{"formula": "SrCuBi", "sg": "I41md, tetragonal", "xc": "r²SCAN+D3(BJ)", "calculated electronic band gap [eV]": 0.00}
{"formula": "Lu4Se3S3", "sg": "Pmc21", "xc": "HISS", "calculated electronic band gap [eV]": 1.78}
{"formula": "cesium dichlorobromide", "sg": "R-3m, rhombohedral", "xc": "r2SCAN meta-GGA", "ΔEf [eV/atom]": -1.31}
{"formula": "Ge2S3", "sg": "R-3, rhombohedral", "xc": "r2SCAN meta-GGA", "calculated electronic band gap [eV]": 0.44}
{"formula": "ordered Sc0.5Al0.5N", "sg": "R-3m, rhombohedral", "case": "ε = -2.4% along [11-20], all other strain components zero", "xc": "SCAN+rVV10", "energy relative to the unstrained structure [meV atom⁻¹]": 9.370, "applied uniaxial stress (σ > 0 for tension) [GPa]": -12.73}
{"formula": "NiAuBi3", "sg": "P21/m, monoclinic", "case": "+2.25% shear deformation between [010] and [001]", "xc": "r2SCAN meta-GGA", "calculated electronic band gap [eV]": 0.00}
{"formula": "K2TlAsCl6", "sg": "R3", "case": "+0.8% biaxial strain in the (11-20) plane", "xc": "DD-RSH-CAM", "remark": "doubtful: the cells may differ in a second way, such as a distortion that only some of them made, so their differences needn't come from the stated change", "calculated electronic band gap [eV]": 4.25}
{"formula": "HfIr2Cu", "sg": "P4/mmm", "xc": "DFT-LDA", "volume [Å3/atom]": 14.3}
{"formula": "HgMn3Se3Te", "sg": "P3m1, trigonal", "xc": "GGA-PBEsol", "remark": "not the ground state", "ΔEf [eV/atom]": -0.12}
{"formula": "orthorhombic NiGe", "sg": "Pnma", "xc": "HSE06 hybrid DFT", "volume [Å3/atom]": 13.2, "lab value": "volume 13.40 Å³/atom (diffraction)"}
{"formula": "BaMn2Sb2", "sg": "Fmmm, orthorhombic", "xc": "GGA-PBEsol", "unit-cell parameter a [angstrom]": 6.300, "c [angstrom]": 12.63, "mass density [g/cm³]": 6.501, "average nearest-neighbor distance ⟨dNN⟩ [angstrom]": 2.845, "average distance d_avg from Mn to the 4 nearest atoms [angstrom]": 2.661}
{"formula": "MgY3C", "sg": "Pm-3m", "case": "+3% uniaxial strain along [110], other dimensions held", "xc": "HSE06 hybrid DFT", "remark": "without LO-TO splitting", "highest optical phonon frequency at Γ [cm^-1]": 286}
{"formula": "TiMnAu4", "sg": "Cmmm, orthorhombic", "xc": "r²SCAN+rVV10", "volume [Å3/atom]": 16.6}
{"formula": "TiSi5C6", "sg": "P3m1", "xc": "mTASK", "hole effective mass (harmonic mean over directions) [m_e]": 0.793}
{"formula": "copper metavanadate", "sg": "P-1, triclinic", "xc": "PBEsol+DMFT", "calculated electronic band gap [eV]": 2.06}
{"formula": "CaCdAsH", "sg": "P63mc, hexagonal", "xc": "GGA-PBEsol", "volume [Å3/atom]": 19.5}